InSbS2 (R3m, No. 160), (0001) plane strained biaxially by +1.5% by r2SCAN+rVV10 => hole mass (harmonic mean over directions) 0.416 m_e, energy relative to the unstrained cell 2.607 meV/atom, mean in-plane stress, positive in tension 1.056 GPa
nickeline (NiAs) (P63/mmc, No. 194) by PET-OMat-S (machine-learned potential) (remark: without LO-TO splitting) => top optical phonon 272 cm-1
Hf4TiSSe9 (P3m1, No. 156) by vdW-DF3-opt1 => volume 23.7 Å³/atom
K4Na2AsBi (P-6m2) by WC => energy of formation -0.45 eV/atom
EuCuSF (P4/nmm, No. 129) by r²SCAN => net moment 1.75 μB/atom
KMn2Cl7 (Cmmm, No. 65) by HSE (remark: not the ground state) => mean electron mass 0.62 m_e
Y2Pt6Al (C2/m, No. 12) by LDA (VWN) => density of states within about 0.2 eV of the Fermi level 0.442 states/eV per atom
Ni2Cu4SnBi7 (Pm) by WC (remark: doubtful: it includes the strain energy of another functional's geometry) => energy of formation 0.07 eV/atom
YNi2Ge2 (P4/nmm, No. 129) by PET-OMat-S (machine-learned potential) => volume 16.0 Å³/atom
SrIn2SnO6 (R-3, No. 148), (0001) plane strained biaxially by -0.5% by GGA-PBEsol => volume 15.4 Å³/atom
Y6As2Sb3Bi (C2/m, No. 12), (001) plane strained biaxially by -1% by r²SCAN => volume 28.0 Å³/atom
AgBiSiSe4 (P1, No. 1) by vdW-DF2 => mean electron mass 0.59 m_e
ilmenite-type CaSnO3 by AM05 => elastic constant C33 160.9 GPa, elastic constant C44 53.95 GPa, Poisson's ratio (Hill average) 0.303, longitudinal speed of sound in a polycrystal 6.258 km/s, transverse speed of sound in a polycrystal 3.326 km/s, elastic Debye temperature 462.7 K; vs observed: CaSnO3 (orthorhombic, Pnma): longitudinal speed of sound 6.97 km/s (polycrystal); CaSnO3 (perovskite structure, Pnma): transverse speed of sound 3.87 km/s (polycrystal)
PtNi4 (I4/mmm, No. 139), opposite spins on successive (110) layers by GGA-PBEsol => net moment 0.00 μB/atom
K2HgF6 (Fm-3m) by LDA => density of states within about 0.2 eV of the Fermi level 0.757 states/eV per atom
Ag7Pb3 (C2/m, No. 12) by HSE => energy of formation 0.07 eV/atom
PdIn2F5 (P4/mmm, No. 123) by SevenNet-l3i5 (machine-learned potential) => energy of formation -1.54 eV/atom
Ti2NbVSi4 (Pmmm, No. 47) by PET-OMat-S (machine-learned potential) => volume 14.6 Å³/atom
Cu2TiSe2Te (Imm2, No. 44), (001) plane strained biaxially by +1.5% by SCAN+rVV10 => hole mass (harmonic mean over directions) 0.620 m_e
Ruddlesden-Popper Ba2SnO4 (I4/mmm) by HSE => volume 16.4 Å³/atom; vs observed: volume 16.17 Å³/atom (diffraction)
Cs2RbFeF6 (I4/m, No. 87) by HSE => largest spin moment on one atom 4.344 μB
RbTlZn2P2 (P-3m1, No. 164) by PET-OMat-S (machine-learned potential) => shear modulus (Hill average) 20.59 GPa, Young's modulus (Hill average) 51.95 GPa, elastic constant C11 94.61 GPa, elastic constant C12 31.41 GPa, elastic constant C13 16.33 GPa, elastic constant C33 41.56 GPa
Ru4Ir3RhCo2 (C2) by GGA-PBEsol (remark: doubtful) => largest spin moment on one atom 0.580 μB
Hf2VSe4Te2 (Cm) by rev-vdW-DF2 => net moment 0.15 μB/atom
FeCoNi6B4 (Amm2, No. 38) by optB88-vdW => net moment 0.24 μB/atom
hcp Ni by LDA => density of states within about 0.2 eV of the Fermi level 2.002 states/eV per atom, mean Fermi velocity 2.127 10⁵ m/s, spin polarisation near the Fermi level -82.07 %, largest spin moment on one atom 0.620 μB; vs observed: Ni (fcc, Fm-3m): ordered moment 0.6 μB (for Ni, 0 K, neutron diffraction)
Sr2CoSbO6 (I4/m, No. 87) by HSE (remark: not the ground state; doubtful: the run may have ended in a false, metastable or unconverged electronic or spin state) => net moment 0.00 μB/atom
PbZrO3 (Amm2, No. 38) by HSE => computed smallest direct gap 4.006 eV, hole mass (harmonic mean over directions) 0.567 m_e
Co3Si (P63/mmc) by OFR2 (remark: doubtful: it includes the strain energy of another functional's geometry) => energy of formation -0.23 eV/atom
K3BSb2 (C2/c, No. 15) by GGA-PBEsol => volume 35.8 Å³/atom
Ca2CrP3 (P-1, No. 2), (001) plane strained biaxially by -1% by HSE => energy relative to the unstrained cell 1.170 meV/atom, mean in-plane stress, positive in tension -0.912 GPa
CO2 (Pbcn), at 4.5 GPa by HSE06+D3 (remark: doubtful) => hole mass (harmonic mean over directions) 2.217 m_e